Calculations on monoclinic Sn2Cd2Ni3 (001) (C2/m, #12) (9.8 Å thick) with r2SCAN meta-GGA yield a near-Fermi-level density of states (DOS, window half-width ≈ 0.2 eV) of 0.679 states/eV per atom.

Calculations on tetragonal GaRbF4 (100) (I-4m2, #119) (3.7 Å thick) with HSE06@PBE yield a computed band-gap energy of 6.8 eV.

With MS2, we obtain for γ-Ge3N4 (Fd-3m, #227) (remark: doubtful: it includes the strain energy of another functional's geometry) an E_form of 0.0 eV per atom. When Ge3N4 (phase not stated) is measured, the formation enthalpy is -15.1 kcal/mol (298 K).

With DFT (PBE), we obtain for the (110) surface of Heusler Co2MnGa (Fm-3m) (4.0 Å film) a near-Fermi-level density of states (DOS, window half-width ≈ 0.2 eV) of 1.277 states/eV per atom, a spin polarisation in the vicinity of the Fermi level of -57.85 % and a largest local magnetic moment (spin contribution) of 3.506 μ_B.

Calculations on the Al_Ni^0 defect in orthorhombic Al2NiCo (Pmma, #51) (32-site supercell, all Δμ = 0 relative to the elemental phases) with r2SCAN meta-GGA (remark: doubtful: it includes the strain energy of another functional's geometry) yield a formation enthalpy of 1.5 eV.

With DFT (PBE), we obtain for orthorhombic Mo2W3 (Fmmm, #69) a mean atomic volume of 16 Å3/atom.

Calculations on monoclinic Sb2InGaSe4Te2 (Cm, #8) with DFT-LDA yield an E_form of -0.3 eV per atom.

With PBE+D3, we obtain for a sheet of epsilon-GaSe (2 monolayers) an IP of 5.5 eV. Experimentally, GaSe (P-6m2) has an ionisation energy of 5.4 eV (ultraviolet photoemission in ultrahigh vacuum).

Calculations on cubic PtLi2Sb (F-43m, #216) with DFT (PBE) yield a near-Fermi-level density of states (DOS, window half-width ≈ 0.2 eV) of 0.314 states/eV per atom and a mean Fermi velocity ⟨vF⟩ of 8.095 10⁵ m/s.

With DFT (PBE), we obtain for tetragonal In2PAs (P-4m2, #115) a unit-cell parameter a of 4.292 Å, a lattice constant c of 6.085 Å, a crystallographic density Dx of 4.970 g/cm³, a nearest-neighbor distance averaged over all atoms of 2.616 Å and a mean In–neighbor distance (4 nearest neighbors) of 2.631 Å.

Calculations on a sheet of monoclinic MoNbS4 (Cm, #8) (1L) with PBE+D3(BJ) yield a nearest-neighbor distance averaged over all atoms of 2.422 Å, a thickness t measured between outermost atomic centres of 3.135 Å, a unit-cell parameter a of 3.248 Å and a b lattice parameter of 5.633 Å.

With DFT (PBE), we obtain for the V_O^0 defect (next to 2 Ir and 1 Rh) in orthorhombic IrRhO4 (Cmmm, #65) (24 atoms/cell) a near-Fermi-level density of states (DOS, window half-width ≈ 0.4 eV) of 0.514 states/eV per atom.

Calculations on the F_O defect in rutile GeO2 (P4_2/mnm, #136) (1 in every 16 substituted) with DFT (PBEsol) yield a substitution energy E_sub of 1.0 eV.

Calculations on orthorhombic Sc3Y2N5 (010) (Immm, #71) (4.7 Å thick) with DFT (PBE) yield an electron affinity of 2.5 eV.

Calculations on orthorhombic AlTi2Si3 (Amm2, #38) with DFT (PBEsol) yield a mean atomic volume of 14 Å3/atom.

With DFT (PBE), we obtain for monoclinic CoZr2P (010) (P2_1/m, #11) (5.5 Å thick) a γ_surf of 2.0 J m-2.

Calculations on the As_S defect (next to 3 Ta) in trigonal WTaS2Se2 (P3m1, #156) (1 in every 8 substituted) with PBE+D3(BJ) (remark: doubtful: the average over energy may be far from the value at the Fermi level itself, and can even change the other way) yield a near-Fermi-level density of states (DOS, window half-width ≈ 0.4 eV) of 0.374 states/eV per atom.

Calculations on the (001) surface of MnP-type NiSi (Pnma) (5.5 Å film) with PET-OMAD-S (machine-learned potential) yield a γ_surf of 1.9 J m-2.

With HSEsol, we obtain for a sheet of tetradymite-type Sb2SeTe2 (3 monolayers) a computed band-gap energy of 0.4 eV. Measurements on bulk Sb2SeTe2 (R-3m) find a band gap of 0.34 eV (296 K, optical transmission).

With r²SCAN+D3(BJ), we obtain for rhombohedral InScN2 (11-20) (R-3m, #166) (4.9 Å thick) a computed band-gap energy of 0.0 eV.

Calculations on a sheet of Ga2SeS with DFT (PBE) yield a computed max. energy gap near EF of 2.033 eV and a computed energy gap between occupied and unoccupied states of 2.033 eV.

Calculations on a neutral Se vacancy (site 5 of 7) in Ga8TeSe7 (P3m1) (48-atom cell, from the pure elements) with DFT-LDA (remark: doubtful: it includes the strain energy of another functional's geometry) yield a formation enthalpy of 3.1 eV.

Calculations on a sheet of rhombohedral WSSe (R3m, #160) (2 monolayers) with HSE06 hybrid DFT (remark: doubtful) yield an electron affinity of 4.5 eV.

With DFT (PBE), we obtain for the N_i^0 defect in monoclinic GeSi5N8 (Pm, #6) (42 atoms/cell) a maximum change in position of a host atom of 0.531 Å.